Simulation summary

## ZrTa5Mo6 in Immm, no. 71, (001) slab, film 20.4 angstroms in thickness
hybrid DFT (HSE06) results
density of states N(E) averaged over approximately EF ± 0.2 eV: 0.705 states/eV per atom

## Ba2AuIn4Ge3 in P-4m2, no. 115, Hg substituting for In (site 3 of 3), Hg doping level: 12.5%
DFT-LDA results
density of states N(E) averaged over approximately EF ± 0.4 eV: 0.421 states/eV per atom

## RuRh2Pt in P4mm, no. 99, (110) slab, film 3.8 angstroms in thickness
DFT (r2SCAN) results
density of states N(E) averaged over approximately EF ± 0.2 eV: 1.771 states/eV per atom

## InAsS4 in I-4, no. 82, Ru substituting for As, 1 out of 5
WC results
net spin magnetization integrated over the cell: 1 Bohr magnetons
largest single-site spin moment (m_max): 0.427 Bohr magnetons

## In2Ga2P3As in Cm, no. 8, (010) slab, film 4.0 angstroms in thickness
DFT (r2SCAN) results
calculated lowest direct band-gap energy E_dir: 2.225 eV

## orthorhombic germanium monosulfide in Pnma, no. 62
hybrid DFT (HSE06) results
calculated largest spacing between adjacent energy levels near the Fermi level: 1.679 eV
calculated HOMO-LUMO gap: 1.679 eV
measured: band gap = 1.77 eV (298 K)

## GeSi2 in Pmna, no. 53, Al substituting for Si (next to 4 Si), 1 out of 16
hybrid DFT (HSE06) results
remark: doubtful
calculated HOMO-LUMO gap: 0.000 eV

## HfTi3Ge2Si6 in C2, no. 5, neutral Ge vacancy (10-fold site), 36-atom supercell, referenced to the pure elements
rev-vdW-DF2 results
remark: doubtful: it includes the strain energy of another functional's geometry
energy of formation: 1.88 eV

## Rb2MgHF3 in Immm, (100) surface, 10.1 Å film
HISS+SOC results
ionization energy: 5.71 eV

## Fe6Ge2P in P-62m, no. 189, (10-10) slab, film 21.8 angstroms in thickness
DFT (PBEsol) results
γ_surf: 2.02 J m⁻²

## LiTl in Pm-3m, no. 221, (110) slab, film 12.1 angstroms in thickness
mBEEF results
work function φ: 3.72 eV

## ZnBi2F8 in C2/m, no. 12, (010) slab, film 7.3 angstroms in thickness
DFT (PBEsol) results
conduction band minimum below the vacuum level: 3.35 eV

## ScNiAl4 in P21/m, no. 11, (110) slab, film 3.8 angstroms in thickness
DFT (r2SCAN) results
γ_surf: 1.70 J m⁻²

## InGeTe3 in R-3, no. 148
HSE06+D3 results
calculated bandgap energy: 1.24 eV

## InGaAl3P5 in Imm2, no. 44, (010) slab, film 7.8 angstroms in thickness
DFT (PBEsol) results
conduction band minimum below the vacuum level: 4.34 eV

## Ti2AlC MAX phase, W substituting for Ti, 1 out of 16
MS-B86bl results
density of states N(E) averaged over approximately EF ± 0.4 eV: 0.380 states/eV per atom

## BaInTeO6 in P312, no. 149, neutral O vacancy, 27-atom supercell, referenced to the pure elements
hybrid DFT (HSE06) results
remark: doubtful: it includes the strain energy of another functional's geometry
energy of formation: -2.62 eV

## MnS in Cmc21
hybrid DFT (HSE06) results
calculated largest spacing between adjacent energy levels near the Fermi level: 3.499 eV
calculated HOMO-LUMO gap: 3.499 eV
largest single-site spin moment (m_max): 4.259 Bohr magnetons
measured: MnS (α, Fm-3m): ordered moment = 5 μB (for Mn, low temperature, neutron diffraction)

## In3Ga2Sb5 in I-4m2
DFT (PBEsol) results
remark: without LO-TO splitting
maximum zone-center phonon frequency (no LO-TO splitting): 207 cm^-1

## spinel cadmium aluminate in Fd-3m, no. 227
hybrid DFT (HSE06) results
enthalpy of formation: -2.57 eV/atom
measured: formation enthalpy = -1917 kJ/mol (298 K, Kubaschewski's thermochemical tables)

## SrIn6Ga2 in P4/mmm, neutral C interstitial, 36-atom cell, from the pure elements
PET-OMat-S (machine-learned potential) results
remark: doubtful: it relaxed to a cell whose proportions differ from the given one's by over 8%
energy of formation: 2.50 eV

## PtCu5 in C2/m, no. 12
DFT (PBEsol) results
average volume per atom: 12.1 Å³ per atom

## Cd2SSe in Pmmn, no. 59, (100) slab, film 3.9 angstroms in thickness
r2SCAN+D3(BJ)-ATM results
γ_surf: 0.59 J m⁻²

## TlCdSb, (010)-oriented film, roughly 10 angstroms thick
HISS+SOC results
calculated bandgap energy: 0.43 eV